Calculated properties

DFT (r2SCAN) run on LaRhSi2 (Cmcm) finished: volume = 19.3 Å³/atom
DFT-PBEsol run on K₃NiO₂ (P4₂/mnm), biaxial ε_∥ = -1%, (110) plane finished: volume = 20.5 Å³/atom; vs lab value: unstrained K3NiO2 (P41212): volume 21.34 Å³/atom (diffraction)
DFT-PBEsol run on indium orthoniobate (P2/c), under uniaxial strain of -1.6% in the [100] direction finished: volume = 12.0 Å³/atom; vs lab value: unstrained InNbO4 (P2/c): volume 11.96 Å³/atom (diffraction)
DFT (r2SCAN) run on ZnTaVO6 (Cm) finished: volume = 11.6 Å³/atom
HSE06+D3 run on Ga2TeS (P-3m1), -0.8% uniaxial strain along [1-100] finished: volume = 26.3 Å³/atom
DFT-PBEsol run on Ta₂Ir₅RuAl₄ (I4/mmm) finished: volume = 14.0 Å³/atom
DFT (r2SCAN) run on La₃Rh₄Ge₄ (Immm), biaxial ε_∥ = +1.5%, (001) plane finished: volume = 20.8 Å³/atom
DFT (r2SCAN) run on LiAcFeH₆ (P3m1), under uniaxial strain of -0.5% in the [0001] direction finished: volume = 9.9 Å³/atom
MACE-MPA-0 (machine-learned potential) run on LuScP₂ (R3̄m) finished: volume = 19.8 Å³/atom
DFT-PBEsol run on ZrSi₃C₂Ge₂ (P4̄m2) finished: volume = 15.1 Å³/atom
PET-OMat-S (machine-learned potential) run on MnPd5Co6 (Cmmm) finished: volume = 13.1 Å³/atom
vdW-DF-C09 run on VRh3 (Pm-3m), -1.6% biaxial strain in the (001) plane finished: volume = 13.1 Å³/atom; vs lab value: unstrained VRh3 (Pm-3m): volume 13.55 Å³/atom (diffraction)
DFT (r2SCAN) run on cadmium monosulfide (P3m1) finished: volume = 25.5 Å³/atom; vs lab value: CdS (F-43m): volume 24.81 Å³/atom (diffraction)
PET-OMat-S (machine-learned potential) run on Pb₄Sn₃S₇ (Imm2) finished: volume = 26.2 Å³/atom
PET-OMat-S (machine-learned potential) run on Ru3ZnSi2 (P4/mmm), at 3 GPa finished: volume = 12.9 Å³/atom
MACE-MPA-0 (machine-learned potential) run on Ba6Sr5CaMg4 (C2/m), -1% biaxial strain in the (010) plane finished: volume = 47.6 Å³/atom